Np₂Rh₂Al (P4/mbm) was studied in optPBE-vdW, where its cell volume per atom equals 20.0 Å^3/atom.
Within r2SCAN, V₂WN₃ (P3) ((0001)-plane biaxial strain: -1%) is found to have a cell volume per atom of 9.7 Å^3/atom.
Within PET-OMat-S (machine-learned potential), CaLaGaGe (Amm2) is found to have a lowest zone-center optical phonon frequency (negative if imaginary) of 95.19 cm-1.
Within SevenNet-0 (machine-learned potential), AgHgF5 (Immm) (remark: doubtful: it relaxed to a cell whose proportions differ from the given one's by over 8%; without LO-TO splitting) is found to have a highest optical phonon frequency at Γ of 544 cm-1.
Within PBEsol, In₃Ga₂Sb₅ (P4/mmm) is found to have an enthalpy of formation of 0.08 eV/atom.
Within sX-LDA, Th₄N₂As₂SO (C222) is found to have a theoretical minimum direct band gap of 0.593 eV and a median optical excitation energy of 3.442 eV.
Within PBEsol, MnAl (Pm3̄m) (ferromagnetic alignment) is found to have a magnetization M of 0.94 μB/atom.
Within PBEsol+SOC, ZrRu₂N (P4/nmm) (with the lattice vectors of ZrNb₂N) is found to have a density of states N(E) averaged over approximately EF ± 0.2 eV of 1.031 states/eV per atom, a largest single-site spin moment (m_max) of 0.433 μ_B and a maximum on-site orbital magnetic moment (absolute value) of 0.034 μ_B.
C₁₀H₄F₃NO₂S (P2₁/c) (at 2 GPa) was studied in r2SCAN+D3(BJ), where its cell volume per atom equals 9.8 Å^3/atom. As measured, C10H4F3NO2S (P21/c) at ambient pressure has a volume of 11.35 Å³/atom (120 K, diffraction).
Zr₃NiO (Cmcm) (uniaxial [100] strain of +0.5%) was studied in r2SCAN, where its density of states N(E) averaged over approximately EF ± 0.2 eV equals 0.667 states/eV per atom, its strain energy Es equals 0.263 meV/atom and its axial stress under uniaxial loading (tensile positive) equals 1.105 GPa.
SrMgAl3 (I-4m2) was studied in PBEsol, where its enthalpy of formation equals -0.19 eV/atom.
Cd₅Hg₂Se₇ (R3m) was studied in LDA (remark: doubtful: it includes the strain energy of another functional's geometry), where its enthalpy of formation equals -0.43 eV/atom.